r2SCAN+D3(BJ) run on NbSn2PtTe7Se in Pm (remark: doubtful: the cell and its end members may not have kept one structure) finished: mixing energy relative to NbSn2PtTe8 and NbSn2PtSe8 in the P2/m structure = 6.540 meV atom⁻¹
HSEsol run on Co2 Ir1 Rh1(1 0 0) surface in I-4m2, slab thickness = 7.2 Å (remark: doubtful: it includes the strain energy of another functional's geometry) finished: E_surf = 2.20 J/m2
MACE-MPA-0 (machine-learned potential) run on Cu2 Lu1 O4 in I4_1/a, zinc-for-copper substitution, on 1 of 8 sublattice sites finished: substitution energy E_sub = -1.13 eV
r2SCAN meta-GGA run on Al4 Ir1 Ni2 Rh1(1 1 0) surface in P4/mmm, slab thickness = 4.1 Å finished: mean distance to the closest neighbouring atom = 2.472 Å, film thickness (nucleus to nucleus) = 2.243 Å, shortest interatomic distance = 2.437 Å
DFT-LDA run on N6 Ti1 Y5(0 1 0) surface in C2/m, slab thickness = 5.0 Å finished: near-Fermi-level density of states (DOS, window half-width ≈ 0.2 eV) = 0.307 states/eV per atom
r2SCAN meta-GGA run on Al1 Cu1 Fe1 Ti1(1 1 0) surface in F-43m, slab thickness = 12.4 Å (remark: doubtful: it includes the strain energy of another functional's geometry) finished: E_surf = 2.06 J/m2
DFT-LDA run on As5 Ga6 Sb1(10-10) surface in P31m, slab thickness = 18.2 Å finished: E_vac − E_VBM = 4.94 eV
HSE06 hybrid DFT run on Nb1 O4 Sr2(1 0 0) surface in I4/mmm, slab thickness = 8.0 Å finished: near-Fermi-level density of states (DOS, window half-width ≈ 0.2 eV) = 0.222 states/eV per atom
BEEF-vdW run on Ga4N2PAs in Pm, neutral Ga-on-As antisite, 32-atom cell, from the pure elements (remark: doubtful: it includes the strain energy of another functional's geometry) finished: formation energy E_f = 0.97 eV
r2SCAN+rVV10 run on Br2 O2 Pb4 S1 in C2/m, two-dimensional crystal, 1 monolayer finished: energy of cleavage = 0.47 J/m2
PET-MAD-S 1.6+D3(BJ) (machine-learned potential) run on YSc2Al2N5 in C2/m finished: E_f = -1.81 eV atom⁻¹
MACE-MPA-0 (machine-learned potential) run on Ge2 Hf1 O6 Ti1 in R3m finished: lowest Γ-point phonon frequency excluding acoustic modes (imaginary reported as negative) = 85.31 cm^-1
DFT (PBEsol) run on Co4 Fe5 in I4/mmm finished: a = 8.409 Å, c = 2.793 Å, density = 8.659 g/cm3, mean distance to the closest neighbouring atom = 2.416 Å, shortest interatomic distance = 2.412 Å
HSE06 hybrid DFT run on layered LiMoO2(10-10) surface in R-3m, slab thickness = 5.6 Å finished: near-Fermi-level density of states (DOS, window half-width ≈ 0.2 eV) = 0.170 states/eV per atom
HSE06 hybrid DFT run on Ti3MoC4 in C2/m, (010) surface, 7.6 Å film finished: calculated bandgap energy = 0.00 eV
DFT (PBEsol) run on Cu5 Ni1 Pt4(1 1 0) surface in C2/m, slab thickness = 10.9 Å finished: net magnetization = 0.08 Bohr magnetons per atom
vdW-DF3-opt2 run on Al2 Hf6 Ru1 in P-62m finished: near-Fermi-level density of states (DOS, window half-width ≈ 0.4 eV) = 0.960 states/eV per atom
HSE06 hybrid DFT run on Cu2CdSiS4 in Pmn21, As substituting for Si, 1 in 4 finished: calculated width of the largest electronic gap close to EF = 0.802 eV, calculated electronic gap between occupied and empty levels = 0.601 eV, total magnetization of the cell = 1 μB, largest atomic spin magnetic moment = 0.178 μB [measured: undoped Cu2CdSiS4 (Pmn21): optical gap 2.52 eV (at an unstated temperature, by diffuse reflectance spectroscopy)]
r2SCAN+rVV10 run on Ge1 Sc1 Se1 in P4/nmm finished: near-Fermi-level density of states (DOS, window half-width ≈ 0.2 eV) = 0.345 states/eV per atom
optB88-vdW run on Au1 Nb5 in Cmmm finished: near-Fermi-level density of states (DOS, window half-width ≈ 0.4 eV) = 0.932 states/eV per atom
MACE-MPA-0 (machine-learned potential) run on Ba1 Ca1 Pt1 in P4/nmm finished: E_f = -0.67 eV atom⁻¹
r2SCAN meta-GGA run on Al3 As2 Ga2 Sb3(11-20) surface in R3m, slab thickness = 8.4 Å finished: mean distance to the closest neighbouring atom = 2.541 Å, film thickness (nucleus to nucleus) = 7.228 Å, shortest interatomic distance = 2.417 Å
r2SCAN+rVV10 run on Al5 As1 P3 Sb1 in R3m finished: direction-averaged hole mass mh (harmonic mean) = 0.291 m_e
r2SCAN meta-GGA run on Ca2 Mg3 Pd1 in R-3m, zinc-for-magnesium substitution, 8.33% Zn doping finished: a = 5.936 Å, c = 14.22 Å, mean dopant–neighbour distance over the 12 closest atoms = 3.148 Å, per-atom volume change ΔV/V0 = -2.195 %
HSE06+SOC run on Br2 I1 Tl1 in P6_3/mmc, sulfur-for-iodine substitution, on 1 of 8 sublattice sites finished: total magnetization of the cell = 1 μB, largest atomic spin magnetic moment = 0.489 μB, magnitude of the largest atomic orbital magnetic moment = 0.436 μB
r2SCAN meta-GGA run on TaMoN in P4/nmm, Mg substituting for Mo, 1 in 8 finished: near-Fermi-level density of states (DOS, window half-width ≈ 0.4 eV) = 0.318 states/eV per atom
MVS run on HfTi5In6 in Immm, (001) surface, 19.0 Å film finished: near-Fermi-level density of states (DOS, window half-width ≈ 0.2 eV) = 0.894 states/eV per atom
r2SCAN meta-GGA run on Zr3GeSi in C2/m, neutral Zr vacancy (next to 2 Ge and 2 Si), 30-atom cell, from the pure elements finished: formation energy E_f = 3.23 eV
r2SCAN meta-GGA run on Ta3NbC2N2 in P-6m2, (11-20) surface, 4.5 Å film finished: mean distance to the closest neighbouring atom = 2.093 Å, film thickness (nucleus to nucleus) = 2.857 Å, shortest interatomic distance = 2.046 Å
optB88-vdW run on Pt9 Sc1 Sn2 in P4/mmm finished: near-Fermi-level density of states (DOS, window half-width ≈ 0.4 eV) = 0.479 states/eV per atom
r2SCAN meta-GGA run on Ir2 Ni8 Zn1(0 0 1) surface in C2/m, slab thickness = 10.9 Å finished: net magnetization = 0.67 Bohr magnetons per atom
HSE06 hybrid DFT run on La1 Mg1 Pd1 in P-62m (remark: doubtful: it includes the strain energy of another functional's geometry) finished: E_f = -0.76 eV atom⁻¹